Computed values

compound	space group	method	mean atomic volume [Å^3/atom]	measured
ZrNi4Pt	F-43m	DFT-r2SCAN	12.7	-
α-V4As3	Cmcm	DFT-r2SCAN	15.3	V4As3 (C2/m): volume 15.09 Å³/atom (diffraction)
Ag2CuSb	P4/mmm	DFT-r2SCAN	17.8	-
CsHg2Br4	P1	r²SCAN+rVV10	36.7	-
Ra3AsBr3	Pm-3m	r²SCAN+rVV10	44.4	-
CsUOsO6	Imma	DFT-r2SCAN	16.9	-
ScPdAl4	Cmcm	DFT-r2SCAN	17.2	-
C12H6N2S4	P21/c	r²SCAN+rVV10	12.4	volume 12.81 Å³/atom (293 K, diffraction)
SrPt5Al2	Immm	DFT-r2SCAN	17.6	-
Na3CeU2N6	C2/m	DFT-r2SCAN	15.1	-
Ni2FePaO6	R3	r²SCAN+U	11.3	-
Gd6PuO12	R-3	r²SCAN+U	14.6	-
AgCoF4	C2/m	r²SCAN+U	13.6	-
Ta2VPt	Ama2	DFT-r2SCAN	16.2	-
C12H14N2O5	P-1	r²SCAN+rVV10	8.7	-
Mg4Rh2GaSi	P-6m2	DFT-r2SCAN	17.1	-
Hf2TaRh	P4/mmm	DFT-r2SCAN	18.5	-
LiHfO(PO4)	C2/c	DFT-r2SCAN	12.4	-
CaAg2GeSi	I4mm	DFT-r2SCAN	19.7	-
Cs4BaSn3Se9	R3	r²SCAN+rVV10	36.1	-
La2Ni3AgSb4	P-4m2	DFT-r2SCAN	21.4	-
MnIrGe	Pnma	DFT-r2SCAN	15.2	-
CoSb3(PO4)6	P1	r²SCAN+U	13.0	-
YScIn6	P4/mmm	DFT-r2SCAN	23.6	-